Computed values

Compound & Symmetry & Method & Volume per atom [Å³/atom] & experiment \\
\hline
rock-salt NaF & Fm-3m & PET-OMAD-S (machine-learned potential) & 12.6 & volume 12.49 Å³/atom (341 K, diffraction) \\
L12 In₃Y & - & DFT-PBE & 25.1 & volume 24.33 Å³/atom (diffraction) \\
rocksalt CaS & - & DFT-PBEsol & 22.4 & volume 23.03 Å³/atom (diffraction) \\
cubic Li₃Sb & - & DFT (LDA) & 16.5 & volume 17.75 Å³/atom (diffraction) \\